First-principles data

When YSc2In2N5 (Imm2) is calculated with PBEsol0, the calculated lowest direct bandgap is 2.704 eV.
We ran rVV10 on VSnS4 (P2/m) (+3% biaxial strain in the (100) plane) and found that its net magnetic moment μ is 0.1 μ_B/atom.
We ran DFT-PBE on Pb3Ge5 (P3m1) and found that its atomic volume is 31 Å^3/atom.
We ran GFN1-xTB (tight binding) on Ti4AlN3 MAX phase (+3% uniaxial strain along [0001]) and found that its atomic volume is 10 Å^3/atom. Experimentally, unstrained Ti4AlN3 (P63/mmc) has a volume of 11.33 Å³/atom (diffraction).